DFT results

| Crystal | Space group | Case | observed | Theory | Remark | top zone-centre optical mode [1/cm] |
|---|---|---|---|---|---|---|
| Mo2NiSi2 | P4/mbm | - | - | DFT-HSE06 | without LO-TO splitting | 506 |
| MgV<sub>2</sub>O<sub>6</sub> | C2/m | biaxial ε<sub>∥</sub> = -2.4%, (010) plane | unstrained MgV2O6 (C2/m): highest zone-centre phonon = 925 cm⁻¹ (powder, Raman) | DFT-HSE06 | without LO-TO splitting | 1063 |
| CrB-type ZrSi | - | biaxial ε<sub>∥</sub> = +2%, (010) plane | - | DFT-r2SCAN | without LO-TO splitting | 367 |
| ThOHBr | R-3m | - | - | r2SCAN+D4 | without LO-TO splitting | 1290 |
| Cs2SrMgBi2 | P-4m2 | - | - | PBE0 | without LO-TO splitting | 179 |
| SnGe5Si2 | Pmm2 | - | - | PET-OMat-S (machine-learned potential) | without LO-TO splitting | 375 |
| Mg2CdO3 | P-3m1 | at 2 GPa | - | DFT-r2SCAN | without LO-TO splitting | 611 |
| Al3P2As | Pmn21 | - | - | DFT (LDA) | without LO-TO splitting | 454 |
| LaAlGa<sub>2</sub> | P-3m1 | - | - | PET-MAD-S 1.6 (machine-learned potential) | without LO-TO splitting | 274 |
| HfZrPtS6 | P3m1 | - | - | rVV10 | without LO-TO splitting | 335 |
| ordered Ga<sub>0.4</sub>Al<sub>0.6</sub>P | Imm2 | - | - | DFT-r2SCAN | without LO-TO splitting | 453 |
| tetragonal SrTiO<sub>3</sub> | I4/mcm | [110]–[001] shear strain: +2.4% | unstrained SrTiO3 (cubic perovskite, Pm-3m): highest zone-centre phonon = 544 cm⁻¹ (single crystal, 300 K, infrared ellipsometry) | DFT-r2SCAN | without LO-TO splitting | 833 |
| Zr<sub>2</sub>GaC | R-3m | - | - | DFT-PBEsol | without LO-TO splitting | 575 |
| YCu<sub>3</sub>Sb<sub>2</sub> | P-3m1 | - | - | DFT-PBEsol | without LO-TO splitting | 191 |
| VIrCo | P6<sub>3</sub>/mmc | biaxial ε<sub>∥</sub> = -0.75%, (0001) plane | - | DFT-HSE06 | without LO-TO splitting | 303 |
| YCoAl<sub>5</sub> | P4/mmm | [100] axis strained uniaxially by +2% | - | DFT-PBEsol | without LO-TO splitting | 389 |
| GaGeO<sub>3</sub> | P-31m | [11-20] axis strained uniaxially by -1.2% | - | DFT-PBEsol | without LO-TO splitting | 771 |
| LuCu<sub>2</sub> | Fd-3m | - | - | DFT-PBEsol | without LO-TO splitting | 248 |
| Hg4SSe2Te | P-4m2 | on the lattice of Cd4SSe2Te | - | PET-OMat-S (machine-learned potential) | without LO-TO splitting | 211 |
| YGaI4 | C2/m | - | - | vdW-DF3-opt1 | without LO-TO splitting | 177 |
| Zn<sub>2</sub>La<sub>2</sub>CuAgP<sub>4</sub> | Cm | - | - | MACE-MPA-0 (machine-learned potential) | without LO-TO splitting | 303 |
| Ga4Al3P3Sb4 | R3m | +4.5% shear strain between [0001] and [1-100] | - | SevenNet-l3i5 (machine-learned potential) | without LO-TO splitting | 390 |
| VAsO<sub>5</sub> | P4/nmm | - | - | rVV10 | without LO-TO splitting | 968 |
| BaCaNi | P21/m | +1% uniaxial strain along [100] | - | SevenNet-0 (machine-learned potential) | doubtful: it relaxed to a cell whose proportions differ from the given one's by over 8%; without LO-TO splitting | 178 |